Within LDA, Hf<sub>3</sub>ZrO<sub>8</sub> (No. 115) (-2.4% (001) biaxial strain) is found to have a computed VBM–CBM gap of 4.28 eV. Within PBE, CuNi<sub>3</sub>Sn<sub>2</sub>Bi (No. 8) (-1% uniaxial strain parallel to [001]) is found to have an electronic DOS in a window of about ±0.2 eV centered on the Fermi energy of 0.567 states/eV per atom, a strain energy of 0.248 meV atom⁻¹ and a uniaxial stress σ (positive in tension) of -0.576 GPa. Within PET-OMAD-S (machine-learned potential), zinc-blende GaN (remark: without LO-TO splitting) is found to have a maximum zone-center phonon frequency (no LO-TO splitting) of 530 1/cm. Experimentally, it has a highest zone-centre phonon of 552 cm⁻¹. Within GFN1-xTB (tight binding), WMoS<sub>3</sub>Se (No. 156) (remark: doubtful: it relaxed to a cell whose proportions differ from the given one's by over 8%) is found to have an electron effective mass m* of 1.02 mₑ. Within PET-OMat-S (machine-learned potential), CaTe (No. 194) is found to have a lowest zone-centre optic mode frequency (negative when imaginary) of 79.64 1/cm. An atomically thin sheet of Fe<sub>2</sub>PCl (uniaxial strain of +0.5% parallel to the shortest primitive vector) was studied in PBEsol (remark: doubtful: the cells may differ in a second way, such as a distortion that only some of them made, so their differences needn't come from the stated change), where its magnetization M equals 1.08 Bohr magnetons per atom. Within PBE, WMoO<sub>6</sub> (No. 38) (at 6 gigapascals) (remark: doubtful) is found to have an electron effective mass m* of 0.43 mₑ. SrZrGaSb (Amm2) (+2% uniaxial strain along [100]) was studied in SevenNet-0 (machine-learned potential) (remark: doubtful: it relaxed to a cell whose proportions differ from the given one's by over 8%), where its strain energy equals 1.350 meV atom⁻¹ and its uniaxial stress σ (positive in tension) equals 0.756 GPa. Al<sub>4</sub>PAs<sub>2</sub>Sb (No. 25) was studied in PBEsol, where its cell volume per atom equals 23.7 Å³ per atom. Within LDA, Zr<sub>2</sub>TiSnTe<sub>8</sub> (No. 10) (+2% uniaxial strain parallel to [100]) is found to have an electronic DOS in a window of about ±0.4 eV centered on the Fermi energy of 0.445 states/eV per atom, a strain energy of 1.052 meV atom⁻¹ and a uniaxial stress σ (positive in tension) of 0.683 GPa. FeCoB<sub>2</sub> (No. 119) was studied in PET-OMat-S (machine-learned potential), where its G<sub>H</sub> equals 146.7 GPa, its Young's modulus E in the Hill approximation equals 372.2 GPa, its C<sub>11</sub> equals 391.9 GPa, its C<sub>12</sub> equals 202.3 GPa, its C<sub>13</sub> equals 182.1 GPa and its C<sub>33</sub> equals 505.1 GPa. Cd4HgZnS6 (Cm) (at 4 GPa) was studied in HSE06@PBE, where its computed lowest direct bandgap equals 1.828 eV. PbAl<sub>2</sub>TiO<sub>6</sub> (No. 164) was studied in SevenNet-l3i5 (machine-learned potential), where its cell volume per atom equals 11.7 Å³ per atom. Ta<sub>3</sub>C<sub>2</sub> (No. 160) was studied in PBE, where its cell volume per atom equals 12.9 Å³ per atom. ScBN<sub>2</sub> (No. 156) was studied in PBE, where its lowest zone-centre optic mode frequency (negative when imaginary) equals 29.60 1/cm, its relative permittivity ε<sub>r</sub> (electronic contribution, averaged over directions) equals 7.615, its directionally averaged long-wavelength refractive index equals 2.760 and its birefringence n<sub>∥</sub> − n<sub>⊥</sub> relative to the optic axis equals -0.169. PbMoO3 (Pm-3m) (at 20 GPa) was studied in PBE, where its cell volume per atom equals 11.9 Å³ per atom. An atomically thin sheet of aluminum trichloride (isotropic in-plane strain of +1%) was studied in r²SCAN (remark: without LO-TO splitting), where its maximum zone-center phonon frequency (no LO-TO splitting) equals 487 1/cm. Within SevenNet-l3i5+D3(BJ) (machine-learned potential), Na2ZnHfO4 (C2/m) (+3.6% shear strain between [010] and [100]) is found to have a strain energy of 2.243 meV atom⁻¹ and a tangential stress of 1.727 GPa. Within r²SCAN, SiGe (No. 44) (+1% (010) biaxial strain) is found to have a computed lowest direct bandgap of 0.592 eV. Within PBEsol, NaBi<sub>2</sub> (No. 227) is found to have a cell length a of 9.296 Å, a mass density of 7.291 g/cm^3 and an average nearest-neighbour interatomic distance of 3.476 Å. GeSi<sub>3</sub>C<sub>3</sub>Sn (No. 5) (+4.5% (001) biaxial strain) was studied in SCAN (remark: doubtful), where its direction-averaged hole mass m<sub>h</sub> (harmonic mean) equals 0.345 mₑ. W4Cr (R-3m) was studied in r²SCAN, where its electronic DOS in a window of about ±0.2 eV centered on the Fermi energy equals 0.476 states/eV per atom. RuAl<sub>2</sub> (No. 139) (-1.5% uniaxial strain parallel to [100]) was studied in MACE-MPA-0 (machine-learned potential), where its lowest zone-centre optic mode frequency (negative when imaginary) equals 231.1 1/cm. Ni<sub>3</sub>CuAl<sub>4</sub> (No. 123) was studied in r²SCAN+rVV10, where its electronic DOS in a window of about ±0.2 eV centered on the Fermi energy equals 0.293 states/eV per atom.